Calculated properties

ilmenite NiTiO3 (space group R-3), -0.5% uniaxial strain along [0001] by SevenNet-l3i5 (machine-learned potential) (remark: not the ground state) => mean atomic volume 10.4 Å³ per atom [lab value: unstrained NiTiO3 (R-3): volume = 10.11 Å³/atom (diffraction)]
V2Ru3Zn (space group P4/mmm), -0.8% uniaxial strain along [001] by PET-OMAD-S (machine-learned potential) => mean atomic volume 13.1 Å³ per atom
α-GeTe by HSE => mean atomic volume 27.5 Å³ per atom [lab value: GeTe (Fm-3m): volume = 27.27 Å³/atom (diffraction)]
Pd3Au (space group No. 139), at 2 GPa by GGA-PBEsol => mean atomic volume 15.0 Å³ per atom